When KCuSe (space group P63/mmc) is calculated with HSEsol, the E_f is -0.8 eV per atom.
When PrNbO4 (space group C2/c) is calculated with HSE06 (remark: 4f levels left out), the theoretical E_gap is 5.4 eV.
We ran r2SCAN on Al1 Sc3 (space group P63/mmc) and found that its largest site-resolved magnetic moment is 0.38 μB, its net magnetization is 0.22 T, its absolute DOS spin polarization at E_F is 51 % and its magnetic energy difference ΔE = E_other − E_FM (lowest-energy other order) is 7 meV per magnetic atom.
We ran HSEsol on Be1 Hg1 Te2 (space group I-42d) and found that its average volume per atom is 27 Å³ per atom.
When Hf1 Mn7 Na32 O32 (space group P1) is calculated with r²SCAN+U, the average volume per atom is 14 Å³ per atom.
When yttrium orthovanadate (YVO4) (space group I41/amd) is calculated with DD-RSH-CAM with spin-orbit coupling, the theoretical energy by which the lowest direct gap exceeds the band gap with the DD-RSH-CAM functional is 0.00 eV.
We ran r²SCAN+rVV10 on silicon diselenide (SiSe2) (space group Fdd2) and found that its E_f is -0.5 eV per atom. In experiments on SiSe2 (Ibam), the formation enthalpy is -180 kJ/mol, or -0.61 eV/atom (298 K, thermochemical tables).
When the (211) facet of spinel CdRh2O4 is calculated with PBEsol, the γ_surf is 1.6 J m⁻².
When Cd1 Rb1 S3 Y1 (space group Cmcm) is calculated with HSE06, the theoretical E_g^dir is 3.70 eV.
When the (210) facet of Cr1 Hf5 Sb2 (space group I4/mcm) is calculated with r2SCAN, the γ_surf is 1.5 J m⁻².
We ran r2SCAN on the (0001) facet of B2 O6 Pb1 Ti1 (space group R-3) and found that its IP is 5.3 eV.
We ran r2SCAN on Zn_{i} in Al7 Sr8 (space group P213) and found that its Zn binding energy (one added atom) is 0.17 eV, its voltage on addition of one Zn atom is 0.09 V, its volume change on inserting one Zn atom is -2.3 Å^3 and its ΔM_tot of the cell on adding one Zn atom is -1.39 μB.
When the (104) surface of Sc3Ir4Zn (space group P4/mmm) is calculated with r2SCAN, the γ_surf is 2.1 J m⁻².
When Cu3 Nb2 O8 (space group P-1) (compare: mixture) is calculated with BEEF-vdW against the same mixture relaxed again, the formation energy from competing phases (BEEF-vdW) is 50 meV atom⁻¹.
We ran r²SCAN+D4 on the (110) facet of La2 O4 Zn1 (space group Pnma) and found that its γ_surf is 0.9 J m⁻².
We ran r2SCAN on Bi2 Fe1 (space group I4/mcm) and found that its bulk elastic modulus is 67 GPa.